1. β-MoSi2, biaxial ε_∥ = +1.2%, (0001) plane: GGA-PBEsol cell parameter a 4.635 Å, cell length c 6.529 Å, mass per unit volume 6.239 g/cm^3, average nearest-neighbor distance 2.549 Å, shortest Si–neighbor distance in the first coordination shell 2.544 Å, distance from silicon to the furthest atom in its first coordination sphere 2.697 Å; vs experimental value: unstrained MoSi2 (C40, hexagonal, P6222): density 6.29 g/cm³ (X-ray); unstrained MoSi2 (β, hexagonal, P6222): a = 4.59, c = 6.55 Å
2. PtPdSi (P3m1, trigonal): GGA-PBE volume 16 Å3/atom
3. Co2NF (R3m, rhombohedral): LDA density of electronic states g(E) within roughly 0.2 eV on either side of the Fermi level 0.686 states/eV per atom, mean Fermi speed 1.533 10⁵ m/s, spin polarization near the Fermi level -32.04 %, largest atomic spin magnetic moment 1.721 μ_B
4. Se (P3121), +1% biaxial strain in the (0001) plane: PBE+D3(BJ) lowest ω_opt(Γ) (< 0 if imaginary) 123.3 cm-1
5. α-Ta2C, biaxial ε_∥ = +1%, (0001) plane: PW91 density of electronic states g(E) within roughly 0.2 eV on either side of the Fermi level 0.248 states/eV per atom, E(ε) − E(0) 4.666 meV/atom, mean in-plane stress σ_∥ (positive = tensile) 5.219 GPa
6. AsVSe4 (P-6m2, hexagonal): r2SCAN+rVV10 density of electronic states g(E) within roughly 0.2 eV on either side of the Fermi level 0.219 states/eV per atom, spin polarization near the Fermi level 1.58 %, largest atomic spin magnetic moment 1.139 μ_B
7. HfNI, nanosheet, both in-plane lattice constants changed by -2%: PET-OMat-S+D3(BJ) (machine-learned potential) lowest ω_opt(Γ) (< 0 if imaginary) 61.03 cm-1
8. LaLuAl2O6 (I-42m, tetragonal), uniaxial strain ε = -2% along [110]: r2SCAN0+D4 computed minimum direct band gap 6.377 eV
9. Ta2WMoSe8 (P3m1, trigonal), uniaxial strain ε = +0.75% along [11-20]: PBE+D3(BJ) volume 21 Å3/atom
10. CoTiNiAl (Pmmm, orthorhombic): GGA-PBEsol enthalpy of formation -0.5 eV per atom
11. CrO3 (Ama2), +1.5% uniaxial strain along [001]: PBE+D3(BJ) cell parameter a 5.747 Å, b 8.412 Å, cell length c 4.854 Å, mass per unit volume 2.830 g/cm^3, average nearest-neighbor distance 1.626 Å, shortest O–neighbor distance in the first coordination shell 1.581 Å; vs experimental value: CrO3 (Ama2): a = 5.743, b = 8.557, c = 4.789 Å (diffraction, on the paper's own axes); unstrained CrO3 (orthorhombic, Ama2): density 2.82 g/cm³ (X-ray)
12. LuTaO4 (P-4m2, tetragonal), at a pressure of 5 GPa: GGA-PBEsol relative volume change -2.418 %
13. Y3AlN4 (R-3m, rhombohedral): GGA-PBEsol computed minimum direct band gap 1.071 eV
14. Hf3TiSe8, nanosheet, uniaxial strain of -0.5% in the sheet plane, transverse to the shortest primitive vector: HSE computed minimum direct band gap 0.898 eV
15. rock-salt ScN (Fm-3m): GGA-PBE Voigt-Reuss-Hill Poisson ratio ν_VRH 0.189, longitudinal wave velocity of the polycrystalline aggregate 9.814 km s⁻¹, polycrystalline shear wave velocity 6.080 km s⁻¹, Debye temperature Θ_D from the average sound velocity 884.9 K; vs experimental value: Debye temperature 721 K
16. B2 AuY (Pm-3m): GGA-PBE (remark: without LO-TO splitting) top zone-centre optical mode 97 cm-1